DFT results

tetragonal RhVZn (space group P4/nmm), -2% biaxial strain in the (001) plane by HSE06 => lowest optical phonon at the zone centre (negative if imaginary) 89.21 cm⁻¹
rhombohedral Al3CuNbTa (space group R3m), -2% uniaxial strain along [1-100] by HSE06 => energy relative to the unstrained cell 6.156 meV/atom, uniaxial stress, positive in tension -6.513 GPa
OsPt2 (space group P-3m1) by BEEF-vdW => lowest optical phonon at the zone centre (negative if imaginary) 74.57 cm⁻¹
tetragonal Al2NbTi (space group P4/mmm) by PBEsol => resistivity at 300 K 20.5 μΩ cm
cubic Ba2InNa (space group Fm-3m) by HSE06 => computed band gap 0.00 eV
cubic CaO4Zn3 (space group Pm-3m) by PBEsol => formation energy -1.72 eV per atom
TlSeO3F (space group P21/m) by PBEsol => formation energy -1.02 eV per atom
tetragonal Sr2Zn (space group I4/mcm) by r2SCAN => resistivity from phonons at 300 K (in the basal plane) 43.77 μΩ cm, resistivity from phonons at 300 K (along c) 60.35 μΩ cm, electron-phonon coupling constant λ 0.448, electrons' mean free path at 300 K 5.026 nm
trigonal Ag2BiGaO4 (space group P-3m1) by MS-B86bl => hole mass (harmonic mean over directions) 1.679 m_e
rhombohedral Ge4Si3Sn (space group R3m) by LDA => density of states within about 0.2 eV of the Fermi level 0.048 states/eV per atom
tetragonal GeO4Zr (space group I41/amd) by optPBE-vdW => shear modulus (Hill average) 81.44 GPa, Young's modulus (Hill average) 213.8 GPa, elastic constant C11 334.3 GPa, elastic constant C12 72.33 GPa, elastic constant C13 130.4 GPa
BaRuPb2O6 (space group R-3) by HSE06 => net magnetic moment 0.20 μB per atom
tetragonal AgMgZn (space group I4mm) by HISS => computed band gap 0.00 eV
hexagonal NiRu5 (space group P-6m2), +2.4% uniaxial strain along [1-100] by PET-OMat-S (machine-learned potential) (remark: without LO-TO splitting) => highest zone-center phonon frequency 261 cm⁻¹
tetragonal BeCdSe2 (space group P-4m2) by PET-MAD-S 1.6+D3(BJ) (machine-learned potential) => volume 22.0 Å³ per atom
Ag (space group Fm-3m), +2% uniaxial strain along [110] by MEAM (force field) => volume 17.0 Å³ per atom [measured: unstrained Ag (Fm-3m): volume 17.05 Å³/atom (293 K, diffraction)]
orthorhombic CuNi2Pt2Ru3 (space group Fmmm), +2% biaxial strain in the (001) plane by PET-MAD-S 1.6 (machine-learned potential) => lowest optical phonon at the zone centre (negative if imaginary) 46.97 cm⁻¹
tetragonal PScY (space group I4/mmm) by MACE-MPA-0 (machine-learned potential) => volume 20.7 Å³ per atom
monoclinic As2BaO8Zr (space group C2/m) by PBEsol (remark: without LO-TO splitting) => highest zone-center phonon frequency 924 cm⁻¹
GaB4P4Sb (space group Imm2) by PBEsol => computed band gap 0.00 eV
CuInTe2 (space group I-42d), +5.4% shear strain between [110] and [001] by HSE06 => computed band gap 0.89 eV [measured: unstrained CuInTe2 (I-42d): band gap 0.95 eV]
tetragonal AgInS4Sn (space group I-4) by DD-r²SCANH => computed band gap 2.63 eV
rhombohedral Hg2S5SeZn4 (space group R3m), -1% biaxial strain in the (0001) plane by LDA => energy relative to the unstrained cell 1.662 meV/atom, mean in-plane stress, positive in tension -1.275 GPa
Cd3Zn2SSe4 (space group R3m) by SevenNet-l3i5 (machine-learned potential) => bulk modulus 50 GPa